First-principles data

formula; space group; system; functional; remark; highest optical phonon frequency at Γ [1/cm]; observed
Pb5SnS4Se2; P-3m1; +1.2% biaxial strain in the (11-20) plane; SevenNet-l3i5 (machine-learned potential); without LO-TO splitting; 232; -
triclinic O₅TaV; P1̄; -; DFT (PBEsol); without LO-TO splitting; 938; -
trirutile magnesium tantalate; -; +0.8% [110] uniaxial strain; hybrid DFT (HSE06); without LO-TO splitting; 898; -
cubic manganese monogermanide (MnGe); P2₁3; -; DFT (PBEsol); without LO-TO splitting; 312; -
rhombohedral AsIn₄NP₂; R3m; 6 GPa; DFT (r2SCAN); without LO-TO splitting; 533; -
tetragonal Ir₂Si₂Sm; I4/mmm; -; DFT (PBEsol); without LO-TO splitting; 445; -
rhombohedral NaSbSe₂; R3̄m; -; Hartree-Fock; without LO-TO splitting; 205; -
Mg3HgTe4; P-43m; -; hybrid DFT (HSE06); without LO-TO splitting; 266; -
rhombohedral ordered GaTe₀.₅Se₀.₅; R3m; -; PBEsol+D3; without LO-TO splitting; 303; -
cubic Cu₄InZr; F4̄3m; -; HISS; without LO-TO splitting; 295; -
cubic SnSr₂; Fm3̄m; -; PET-OMat-S (machine-learned potential); without LO-TO splitting; 109; -
monoclinic CdCu₂O₄Si; C2/m; cell parameters taken from Cu₂ZnSiO₄; DFT (r2SCAN); without LO-TO splitting; 836; -
rhombohedral GeIrRu₃Si₃; R3; -; DFT (r2SCAN); without LO-TO splitting; 433; -
monoclinic AlAs₄GaIn₄P₂; Cm; (001) plane strained biaxially by -1.5%; DFT (PBEsol); without LO-TO splitting; 359; -
tetragonal AlAuTe₂; I4̄2d; -; hybrid DFT (HSE06); without LO-TO splitting; 316; -
tetragonal AuInPd₂; P4/mmm; -; DFT-LDA; without LO-TO splitting; 193; -
trigonal CaO₃Sr₂; P3̄m1; (0001) plane strained biaxially by +0.5%; DFT (PBEsol); without LO-TO splitting; 462; -
tetragonal AlCa₃N₃; P4/mmm; -; DFT (PBEsol); without LO-TO splitting; 950; -
monoclinic AcBiNa₂Se₄; P2/m; -; SOGGA11; without LO-TO splitting; 206; -
GeSb2S2Te2; R3m; +1.2% shear strain between [11-20] and [0001]; r2SCAN+rVV10; without LO-TO splitting; 249; -
WAlO4; C2/m; +0.5% biaxial strain in the (010) plane; hybrid DFT (HSE06); without LO-TO splitting; 898; -
MgIn2SnN4; I-42m; on the lattice of MgGa2SnN4; DFT (r2SCAN); without LO-TO splitting; 758; -
rhombohedral ordered In₀.₈Ga₀.₂As₀.₆Sb₀.₄; R3m; -; PET-OMAD-S (machine-learned potential); without LO-TO splitting; 216; -
rhombohedral AuK₄RbSb₂; R3̄m; -; DFT (PBEsol); without LO-TO splitting; 171; -
trigonal Pb₅S₅SnTe; P3m1; -; DFT (PBEsol); without LO-TO splitting; 236; -
monoclinic ordered Hg₀.₂₅Zn₀.₇₅Te₀.₂₅Se₀.₇₅; Pm; -; Stillinger-Weber (force field); without LO-TO splitting; 320; -
cubic Cu₄GaSc; F4̄3m; -; vdW-DF-C09; without LO-TO splitting; 364; -
tetragonal silver indium telluride (AgInTe₂); I4̄2d; +1.5% [110] uniaxial strain; DFT (r2SCAN); without LO-TO splitting; 163; unstrained AgInTe2 (I-42d): highest zone-centre phonon = 168 cm⁻¹ (far-infrared reflectivity)
monoclinic Hg₃STe₂; C2; -; DFT (PBEsol); without LO-TO splitting; 295; -
CaSc2HfO6; R-3; -; DFT (r2SCAN); without LO-TO splitting; 643; -
Sn2GeC5; Pm; -; DFT (r2SCAN); without LO-TO splitting; 1745; -
tetragonal AgTi; P4/mmm; -; DFT (r2SCAN); without LO-TO splitting; 213; -